Simulation summary

CdAs2 (I4122) / DFT-PBEsol / lattice parameter a: 7.960 Å / unit cell dimension c: 4.672 Å / mass per unit volume: 5.885 g/cc / average nearest-neighbor distance: 2.533 Å / shortest As–neighbor distance in the first coordination shell: 2.453 Å / first-shell As bond distance (max.): 2.692 Å [observed: a = 7.95, c = 4.67 Å (powder, X-ray diffraction), density = 5.88 g/cm³ (tetragonal)]
MgY3C (Pm-3m), on the lattice of MgY3O / DFT (LDA) / calculated band gap Eg: 0.00 eV
Be3ZnCd2S4Se2 (P1) / DFT-r2SCAN / calculated band gap Eg: 2.90 eV
BaRh2Zn3 (P6/mmm) / SevenNet-0 (machine-learned potential) (remark: doubtful: it relaxed to a cell whose proportions differ from the given one's by over 8%) / lowest Γ-point phonon frequency excluding acoustic modes (imaginary reported as negative): 61.83 1/cm
Cu₂Pd₃Pt₃ (Immm) / DFT-PBEsol / incompressibility: 226 GPa
Ir₂LaP₂Sr (P3̄m1) / DFT-PBEsol / C33: 130.0 GPa / C44: 36.37 GPa / Poisson's ratio (Hill): 0.348 / vL (polycrystal): 4.301 km/s / speed of sound (shear waves, polycrystal): 2.078 km/s / ΘD (elastic): 253.2 K
Y4In2O9 (Cm) / DFT-PBEsol (remark: doubtful) / orientationally averaged effective hole mass (harmonic average): 2.143 m₀
Cd₂HgMgTe₄ (I4̄2m) / PET-OMAD-S (machine-learned potential) / lowest Γ-point phonon frequency excluding acoustic modes (imaginary reported as negative): 25.00 1/cm / average κL at room temperature: 1.520 W/(m·K) / phonon thermal conductivity perpendicular to the c-axis at room temperature: 1.589 W/(m·K) / κL along the c axis at room temperature: 1.382 W/(m·K) / κl,avg (300 K, no isotope scattering): 1.528 W/(m·K)
BiNaO₆Sc₂ (R3) / DFT-HSE06 / calculated band gap Eg: 3.47 eV
Ir₂ZnZr (P4/mmm), -0.75% biaxial strain parallel to (110) / PET-OMat-S (machine-learned potential) / lowest Γ-point phonon frequency excluding acoustic modes (imaginary reported as negative): 115.7 1/cm
LiFeI4 (I-4) / r²SCAN50 / total magnetic moment per atom: 0.00 μB/atom
Mo₅Nb (Cmmm) / HSE03 / cell volume per atom: 15.8 Å³/atom
Ba₂CuO₃ (Immm), +1.5% biaxial strain parallel to (001) / DFT-HSE06 / calculated band gap Eg: 0.00 eV
RuTi₂Zn (P4/mmm) / r²SCAN+rVV10 / cell volume per atom: 14.7 Å³/atom
In₄S₅Te (C2/m) / DFT-PBEsol / formation energy per atom: -0.39 eV atom⁻¹
AlAs₃In₂ (C222₁) / DFT-HSE06 / calculated minimum direct band gap: 1.146 eV
Mg2Hg2Se3Te (R3m), -2% biaxial strain in the (11-20) plane / DFT-PBEsol / lowest Γ-point phonon frequency excluding acoustic modes (imaginary reported as negative): 17.12 1/cm
CsInS₂ (I4̄m2) / DFT-PBEsol / ε(0): 10.2
Mg4TaNbN6 (C2) / HISS / calculated band gap Eg: 3.10 eV
BaO₄PtTl₂ (I4̄m2) / DFT-r2SCAN / lowest Γ-point phonon frequency excluding acoustic modes (imaginary reported as negative): -110.4 1/cm
MoN₃Sc (Ama2) / DFT-PBEsol / conduction-band effective mass: 1.00 m₀
CuNiV (P6̄m2) / r²SCAN+rVV10 / DOS within ~0.2 eV of EF: 0.806 states/eV per atom / mean Fermi velocity ⟨vF⟩: 3.161 10⁵ m/s
CaIrRhO6 (P312), on the lattice of BaIrRhO6 / DFT-HSE06 / DOS within ~0.2 eV of EF: 0.227 states/eV per atom / spin polarisation of the electronic states near the Fermi level: -100 % / highest spin magnetic moment among all atomic sites: 1.198 Bohr magnetons
RhIrNi2Al4 (Pmm2) / MS-B86bl / DOS within ~0.2 eV of EF: 0.402 states/eV per atom
Ge₄Pd₃PtTi₄ (P4̄3m) / DFT-HSE06 / cell volume per atom: 17.2 Å³/atom
CCsFO₃Pb (P6̄m2), +1.5% biaxial strain parallel to (0001) / DFT-r2SCAN / cell volume per atom: 18.4 Å³/atom [observed: unstrained CCsFO3Pb (P-6m2): volume = 18.35 Å³/atom (293 K, diffraction)]
Mo₃N₂W (Pmm2), uniaxial [001] strain of +2% / DFT-r2SCAN (remark: without LO-TO splitting) / ω_max(Γ): 561 1/cm
CNTaZr (R3m) / optB88-vdW / DOS within ~0.2 eV of EF: 0.305 states/eV per atom / mean Fermi velocity ⟨vF⟩: 7.364 10⁵ m/s
zirconium tungstate (P3̄m1) / PET-OMat-S+D3(BJ) (machine-learned potential) / lowest Γ-point phonon frequency excluding acoustic modes (imaginary reported as negative): 43.16 1/cm
CN₃Ta₄ (P2/m) / DFT-HSE06 / cell volume per atom: 10.6 Å³/atom
CsF₃Ge (R3c) / DFT-PBEsol / orientationally averaged effective hole mass (harmonic average): 1.276 m₀ / modulus of rigidity (Hill average): 4.12 GPa / Young's modulus E in the Hill approximation: 10.95 GPa / C11: 15.87 GPa / C12: 9.22 GPa
Br₂Cl₄InLiNa₂ (P1), uniaxial [100] strain of -0.8% / DFT-r2SCAN / cell volume per atom: 26.5 Å³/atom